Calculated properties

## 2H-ScCuO₂, -3% uniaxial strain along [1-100]
DFT-r2SCAN results
length of lattice vector a: 3.150 angstrom
lattice parameter c: 11.42 angstrom
ρ_calc: 4.666 g/cm^3
average nearest-neighbor distance: 1.890 angstrom
min. O–1NN distance: 1.823 angstrom
d_max from O to its first coordination shell: 1.823 angstrom
experimental value: unstrained ScCuO2 (P63/mmc): a = 3.216, c = 11.408 Å (50 K, diffraction)

## orthorhombic ordered In₀.₅Ga₀.₅N (space group Pmc2₁)
DFT-r2SCAN results
length of lattice vector a: 3.344 angstrom
b: 5.855 angstrom
lattice parameter c: 5.452 angstrom
ρ_calc: 6.613 g/cm^3
average nearest-neighbor distance: 2.000 angstrom

## AlSCl (space group P3m1)
HSE06+D3 results
length of lattice vector a: 3.624 angstrom
lattice parameter c: 6.325 angstrom
ρ_calc: 2.181 g/cm^3
average nearest-neighbor distance: 2.150 angstrom
min. Cl–1NN distance: 2.075 angstrom
d_max from Cl to its first coordination shell: 2.075 angstrom
experimental value: AlSCl (orthorhombic): density = 1.87 g/cm³

## MgV2O6 (space group C2/m), -2.4% biaxial strain in the (010) plane
DFT-HSE06 results
length of lattice vector a: 9.720 angstrom
b: 3.528 angstrom
lattice parameter c: 6.766 angstrom
ρ_calc: 3.215 g/cm^3
average nearest-neighbor distance: 1.717 angstrom
min. V–1NN distance: 1.608 angstrom
experimental value: MgV2O6 (monoclinic brannerite-type, C2/m): a = 9.296, b = 3.5, c = 6.741 Å (powder XRD, on the paper's own axes)